{"compound": "monoclinic PtAlTe", "space_group": "P2_1/c", "method": "r2SCAN+rVV10", "V/N [Å^3/atom]": 20.8}
{"compound": "CoN", "space_group": "P42/mmc", "method": "DFT (r2SCAN)", "V/N [Å^3/atom]": 9.7}
{"compound": "Zr3SnN", "space_group": "Cmcm", "method": "DFT (r2SCAN)", "V/N [Å^3/atom]": 18.4}
{"compound": "rhombohedral Bi3S4", "space_group": "R-3m", "method": "r2SCAN+D4", "V/N [Å^3/atom]": 26.4}
{"compound": "rhombohedral Y4Rh3Pt9", "space_group": "R-3m", "method": "DFT (r2SCAN)", "V/N [Å^3/atom]": 18.0}
{"compound": "trigonal Ge3Se5", "space_group": "P-3m1", "method": "DFT (r2SCAN)", "V/N [Å^3/atom]": 23.4}
{"compound": "hexagonal ordered Sn0.125Ge0.5Si0.375", "space_group": "P6_3mc", "method": "r2SCAN+rVV10", "V/N [Å^3/atom]": 22.7}
{"compound": "Ag2Pt3TiSe6", "space_group": "P-3m1", "method": "r2SCAN+rVV10", "V/N [Å^3/atom]": 20.2}
{"compound": "AgZnF4", "space_group": "P42/m", "method": "DFT (r2SCAN)", "V/N [Å^3/atom]": 13.4}
{"compound": "Ag2BeGeSe4", "space_group": "I-4", "method": "DFT (r2SCAN)", "V/N [Å^3/atom]": 23.0}
{"compound": "SrFe7Sc15InS32", "space_group": "Cm", "method": "DFT (r2SCAN)", "V/N [Å^3/atom]": 21.2}
{"compound": "orthorhombic Sr3Ge4", "space_group": "Cmcm", "method": "DFT (r2SCAN)", "V/N [Å^3/atom]": 28.7}
{"compound": "orthorhombic CuAu2Hg2", "space_group": "Cmmm", "method": "DFT (r2SCAN)", "V/N [Å^3/atom]": 18.6}
{"compound": "tetragonal Fe7Rh2Ga", "space_group": "P4/mmm", "method": "DFT (r2SCAN)", "V/N [Å^3/atom]": 12.4}
{"compound": "tetragonal LuRu2Si2", "space_group": "I4/mmm", "method": "DFT (r2SCAN)", "V/N [Å^3/atom]": 16.1, "lab value": "volume 16.06 Å³/atom (diffraction)"}
{"compound": "tetragonal Hf2ZrGe3Sb2Te", "space_group": "P4/nmm", "method": "r2SCAN+rVV10", "V/N [Å^3/atom]": 20.8}
{"compound": "triclinic Ag2Ti4O9", "space_group": "P-1", "method": "DFT-PBEsol", "V/N [Å^3/atom]": 12.5}
{"compound": "NaCl-type MnTe", "method": "r2SCAN+rVV10", "V/N [Å^3/atom]": 24.4, "lab value": "volume 26.73 Å³/atom (diffraction)"}
{"compound": "cubic La7Nb", "space_group": "Fm-3m", "method": "DFT (LDA)", "V/N [Å^3/atom]": 29.1}
{"compound": "Na3Sr2TaO6", "space_group": "Fddd", "method": "DFT (r2SCAN)", "V/N [Å^3/atom]": 14.2}
{"compound": "W24N47Cl", "space_group": "P1", "method": "r2SCANh", "V/N [Å^3/atom]": 20.0}
{"compound": "scheelite-type CaZnF4", "method": "DFT (r2SCAN)", "V/N [Å^3/atom]": 12.7, "lab value": "volume 13.00 Å³/atom (diffraction)"}
{"compound": "tetragonal La3O", "space_group": "I4/mmm", "method": "DFT (r2SCAN)", "V/N [Å^3/atom]": 28.3}
{"compound": "CsAuTlIn3", "space_group": "Cmcm", "method": "r2SCAN+rVV10", "V/N [Å^3/atom]": 29.0}